DFT-PBEsol gives NbWCrSi6 (I4mm) a calculated band gap of 0.00 eV.

DFT-PBE gives gallium iron oxide (GaFeO3) (R32, #155) (remark: not the ground state) a cell length a of 5.109 Å, a lattice constant c of 13.75 Å, a theoretical density of 5.564 g/cc, a mean nearest-neighbor separation of 1.967 Å, a minimum first-shell distance around Ga of 1.955 Å and a largest Ga–ligand distance in the first coordination shell of 2.114 Å. When GaFeO3 (Pna21) is measured, the density is 5330 kg/m³.

DFT-PBE predicts that Ba2YTaS6 (Fm-3m) (at 4 GPa) has an atomic volume of 24.8 A^3/atom.

DFT-PBE predicts that indium gallium aluminum oxide (In2GaAlO6) (P-6m2, #187) has a calculated minimum direct energy gap of 2.178 eV.

DFT-PBE gives zirconium tin selenide (ZrSnSe4) (P-4m2, #115) (at 3 gigapascals) an atomic volume of 24.6 A^3/atom.

DFT (LDA) gives rhombohedral graphite (C) (R-3m) (started as C2/m) an atomic volume of 8.5 A^3/atom. Experimentally, C (R-3m) has a volume of 8.74 Å³/atom (diffraction).

MEAM (force field) predicts that intermetallic Fe4CoNi3 (I4/mmm, #139) (uniaxially strained by +1.5% along [001]) has an atomic volume of 11.5 A^3/atom.

GFN1-xTB (tight binding) predicts that 6H-SiC (P63mc) (+0.5% biaxial strain in the (0001) plane) has an atomic volume of 11.4 A^3/atom. Measurements on unstrained SiC (6-layer polytype, P63mc) find a volume of 10.36 Å³/atom (diffraction).

RPBE predicts that intermetallic MoCu2Al (F-43m, #216) (same cell size and shape as NiCu2Al) (remark: doubtful) has a highest spin magnetic moment among all atomic sites of 0.888 Bohr magnetons.

GFN1-xTB (tight binding) predicts that luzonite-type In0.25Ga0.75N (remark: without LO-TO splitting) has an ω_max(Γ) of 464 cm⁻¹.

DFT-PBEsol gives C1 N1 Ta1 Zr1 (R3m, #160) a theoretical density of 10.84 g/cc, a mean nearest-neighbor separation of 2.221 Å, a cell length a of 3.179 Å, a lattice constant c of 15.66 Å and a mean distance d_avg of the 6 nearest atoms from the Zr site of 2.293 Å.

DFT-PBEsol gives rock salt magnesium selenide (Fm-3m, #225) (+2.4% biaxial strain parallel to (111)) a static relative permittivity of 19.9.